* hexagonal CTa in No. 187, with the lattice vectors of TaN: LDA (VWN) computed electronic band gap 0.00 eV
* Cd4SnSiO8 in I-4, -0.75% uniaxial strain along [001]: HSE06@PBE computed lowest direct bandgap 2.473 eV
* trigonal C2K2Pd in No. 164, under biaxial strain of -2.25% in the (10-10) plane: DFT-PBEsol (remark: without LO-TO splitting) maximum zone-center phonon frequency (no LO-TO splitting) 1891 1/cm [experiment: unstrained C2K2Pd (P-3m1): highest zone-centre phonon 1850 cm⁻¹ (powder, Raman)]
* hexagonal Co2FeNi in No. 187: DFT-PBEsol ΔEf 0.04 eV per atom
* monoclinic CoFeNi2Si8 in No. 8: AM05 electronic density of states near the Fermi level (within about 0.4 eV) 0.303 states/eV per atom
* olivine-type Al2BeO4: DFT-PBE distance from oxygen to the furthest atom in its first coordination sphere 1.910 angstrom
* orthorhombic AgAu2 in No. 63, +1% (001) biaxial strain, out-of-plane dimension fixed: DFT-PBE average nearest-neighbor distance ⟨dNN⟩ 2.939 angstrom, shortest bond length from Ag to its first coordination sphere 2.945 angstrom, distance from silver to the furthest atom in its first coordination sphere 2.960 angstrom
* Li4PbSe2I2 in P4/mmm: DFT-PBEsol ΔEf -1.02 eV per atom
* PtFe in Pm-3m: DFT-PBE (remark: not the ground state) V/N 14.4 Å³/atom [experiment: PtFe (P4/mmm): volume 13.80 Å³/atom (diffraction)]
* trigonal AgCu2 in No. 164: DFT-PBEsol ΔEf 0.11 eV per atom
* 4H-CSi, under biaxial strain of -2.4% in the (0001) plane: DFT (LDA) V/N 9.7 Å³/atom [experiment: unstrained CSi (24-layer polytype, R3m): volume 10.37 Å³/atom (diffraction)]
* monoclinic O4VW in No. 14, FM: DFT-PBE magnetization M 0.38 μB per atom
* HfZrC2 in P4/mmm, -2.4% uniaxial strain along [001]: PET-MAD-S 1.6 (machine-learned potential) strain energy 10.90 meV per atom, axial stress under uniaxial loading (tensile positive) -11.77 GPa
* rhombohedral ordered Na0.5Li0.5TaO3 in No. 146: HSE06@PBE computed electronic band gap 6.46 eV
* Sc4AlN5 in R-3m: SevenNet-l3i5 (machine-learned potential) V/N 10.9 Å³/atom
* tetragonal AlCoCu2 in No. 123: DFT-PBE magnetization M 0.32 μB per atom